Computed values

formula	space group	system	method	electron work function [eV]	experimental value
HfTi5N6	C2/m, #12	(100) face, 4.5 Å thick film	PBE	2.90	-
ZrTiSi2	Pmn21	(100) surface, 7.4 Å film	PBEsol	3.77	-
rock-salt zinc(II) oxide	Fm-3m, #225	(110) face, 10.6 Å thick film	PBEsol	5.12	ZnO (P63mc): work function 4.3 eV (approximate, electron transport layer)
FeB-type TiSi	Pnma	(001) surface, 5.0 Å film	r²SCAN	4.36	-
HfAl	P-6m2, #187	(11-20) face, 6.1 Å thick film	PBEsol	3.34	-
CoCuAl2	Cmmm, #65	(010) face, 14.0 Å thick film	LDA	4.75	-
L12 Fe3Pd	Pm-3m	(111) surface, 4.3 Å film	PBE	4.67	-
CsCl-type HfCo	-	(110) face, 8.9 Å thick film	PW91	3.62	-
ordered NbAs0.5P0.5	Pc, #7	(010) face, 4.8 Å thick film	PBEsol	4.77	-
NiTi	-	thin (010)-oriented layer, roughly 10 angstroms thick	rev-vdW-DF2	4.55	-
BiSbTe3	-	tin incorporated on the bismuth sublattice in a sheet, site fraction 1/4	PBE	4.97	-
In	I4/mmm	(110) surface, 21.9 Å film	PBEsol	4.03	In (I4/mmm): work function 4.12 eV